Compound; Space group; Case; Method; Remark; Calculated direct gap Eg,dir [eV]; experiment
GeC; P2/m; sheet, 1 layer; HISS; -; 1.892; -
FrAt; Pm-3m; (110) surface, 13.2 Å film; HSE06; -; 3.279; -
Hg2 Mg1 Se5 Zn2; I-4m2, tetragonal; (100) face, 6.2 Å thick; HSE06; -; 2.010; -
Hg1 S2 Te1 Zn2; Imm2, orthorhombic; (100) face, 8.0 Å thick; HISS+SOC; -; 2.719; -
Ge3 Se4 Sn2 Te1; Cm, monoclinic; (010) face, 4.1 Å thick; HSE06; -; 1.597; -
RbAgF2; R-3m; (10-10) surface, 7.1 Å film; HSE03; -; 3.359; -
Ba2SrSn2Sb4; C2/m; (010) surface, 5.3 Å film; PBEsol; doubtful: the gap is so narrow that the bands may be crossed or inverted; 0.181; -
Cd2 Hg1 Se2 Te1; Cm, monoclinic; (010) face, 4.4 Å thick; r2SCAN; -; 1.992; -
Sr4HgPb2; R-3m; (0001) surface, 9.2 Å film; PBEsol; -; 0.563; -
KAuI4; P21/c; (001) surface, 6.8 Å film; HISS; -; 1.827; -
Rb1 Sb2 Se4; P-1, triclinic; (110) face, 10.6 Å thick; PBEsol; -; 1.148; -
Ba1 Cl4 Sr1; R-3m, rhombohedral; (11-20) face, 5.0 Å thick; HSE06; -; 6.110; -
Ca1 N1 O2 Ta1; I4/mcm, tetragonal; (100) face, 8.1 Å thick; r2SCAN+D3(BJ); -; 2.023; bulk Ca1 N1 O2 Ta1 (orthorhombic perovskite, Pnma): band gap 2.4 eV (powder, diffuse reflectance)
Cs1 Lu1 Te2; P6₃/mmc, hexagonal; (11-20) face, 4.4 Å thick; HSE06; -; 2.958; -
F6 Ga1 Nb1; Fm-3m, cubic; -; LDA; -; 3.067; -
Ge3Si; P21/m; -; sX-LDA; -; 0.213; -
beta-KBH₄; -; (001) face, 13.0 Å thick; HISS; -; 7.514; -
CaCl2; P42/mnm; (101) surface, 10.4 Å film; HSEsol; -; 6.278; bulk CaCl2 (Pnnm): band gap 10.5 eV (single crystal, XPS and quantum yield)
double perovskite Ca₂AlNbO₆; -; -; HSE06; -; 5.247; -
Ga2PAs; P21/m; (010) surface, 5.9 Å film; HSE12; -; 0.801; GaP0.5As0.5 (alloy, F-43m): smallest direct gap 2.04 eV (polycrystal, 1e+17 carriers per cm³, 300 K, electroreflectance)
CaZnSbH; R3m; (11-20) surface, 6.4 Å film; HSE06; -; 1.818; -
Ra2AsI; R-3m; (11-20) surface, 7.4 Å film; HSE06; -; 0.777; -
Cd1 Hg1 Mg1 Te3; Cm, monoclinic; (010) face, 9.2 Å thick; LDA; -; 1.345; -
Ag1 Sr4; I4/m, tetragonal; (001) face, 4.0 Å thick; HSE06; doubtful; 0.341; -
BaSr2CaSb2O; I4mm; -; mBEEF; -; 1.429; -
Hg1 Mg1 S2; R-3m, rhombohedral; (11-20) face, 7.9 Å thick; HSE06; -; 3.532; -
Cl3 Fr1 Tl2; I4/mmm, tetragonal; (100) face, 7.0 Å thick; r2SCAN+SOC; -; 2.873; -
Mg2 Se3 Te1 Zn2; Cm, monoclinic; (010) face, 4.2 Å thick; LDA; -; 2.789; -
H6 Mg2 Ru1; Fm-3m, cubic; (111) face, 15.2 Å thick; BLYP; -; 3.181; -
Ge5 S2 Se2 Te1; Cm, monoclinic; -; PBEsol; doubtful: the gap is so narrow that the bands may be crossed or inverted; 0.045; -
Al1 Bi1 Te3; P2₁/m, monoclinic; (001) face, 21.4 Å thick; HISS+SOC; -; 0.246; -
Ag3 As1 S4; I-42m, tetragonal; (100) face, 8.4 Å thick; HSE06; -; 2.067; -